## Zn9Fe4Ti11 in Cmmm
r²SCAN results
average volume per atom: 14.7 Å3/atom

## Sn2In3 in R-3m
r²SCAN results
average volume per atom: 26.8 Å3/atom

## Sr2MnB2O6 in R-3m
r2SCAN+U results
average volume per atom: 11.9 Å3/atom

## NpBa4S6 in R-3c
r2SCAN+rVV10 results
average volume per atom: 29.6 Å3/atom

## Rh2MgLa2 in Immm
r²SCAN results
average volume per atom: 23.1 Å3/atom

## TiHf2Ba3O9 in P-3m1
r²SCAN results
average volume per atom: 13.9 Å3/atom

## CuVTi2 in P4/mmm
r²SCAN results
average volume per atom: 15.1 Å3/atom

## Ti2Nb2Ir in I4/mmm
r²SCAN results
average volume per atom: 16.3 Å3/atom

## GdNaFr2F6 in Fm-3m
r²SCAN results
average volume per atom: 19.4 Å3/atom

## CdIrCa2N in P4/mmm
r²SCAN results
average volume per atom: 19.6 Å3/atom

## SrAu2Zn6 in P4/mmm
r²SCAN results
average volume per atom: 18.0 Å3/atom

## Zn6PdSc2 in C2/m
r²SCAN results
average volume per atom: 16.2 Å3/atom

## InHg4Br in P-1
r²SCAN results
average volume per atom: 29.8 Å3/atom

## BiLiNa4O5 in C2/m
r²SCAN results
average volume per atom: 12.9 Å3/atom

## MgY2BaO5 in Immm
r²SCAN results
average volume per atom: 13.8 Å3/atom

## PaBi2Na2Se6 in C2/m
r2SCAN+rVV10 results
average volume per atom: 28.5 Å3/atom

## NpKH2Cl8 in P-1
r2SCAN+rVV10 results
average volume per atom: 25.5 Å3/atom

## D023-Ga3Zr
r²SCAN results
average volume per atom: 17.0 Å3/atom

## TiCs2OF4 in Cmcm
r²SCAN results
average volume per atom: 20.9 Å3/atom

## AgNi6La12 in Im-3
r²SCAN results
average volume per atom: 27.5 Å3/atom

## PdCm4O7 in P-1
r²SCAN results
average volume per atom: 14.7 Å3/atom

## In2TiF6 in P-3m1
r2SCAN+U results
average volume per atom: 16.1 Å3/atom

## RhY6S4 in Cmcm
r²SCAN results
average volume per atom: 22.7 Å3/atom

## Sn3Rh2Sr2 in C2/m
r²SCAN results
average volume per atom: 24.5 Å3/atom

## In2Pd3Sb in Cmcm
r²SCAN results
average volume per atom: 20.2 Å3/atom

## PtPdMg in Pnma
r²SCAN results
average volume per atom: 15.5 Å3/atom

## KCu2PdBr8 in P-1
r2SCAN+U+rVV10 results
average volume per atom: 29.1 Å3/atom

## Al2PdLa2 in C2/m
r²SCAN results
average volume per atom: 24.2 Å3/atom

## Sn3InLa4 in Pmm2
r²SCAN results
average volume per atom: 32.5 Å3/atom

## Ni2TbB2 in C2/c
r²SCAN results
average volume per atom: 12.0 Å3/atom
measured: volume 12.12 Å³/atom (diffraction)

## Mg8Cu2In in C2/m
r²SCAN results
average volume per atom: 20.8 Å3/atom

## FeTa4S8 in P63/mmc
r²SCAN results
average volume per atom: 18.2 Å3/atom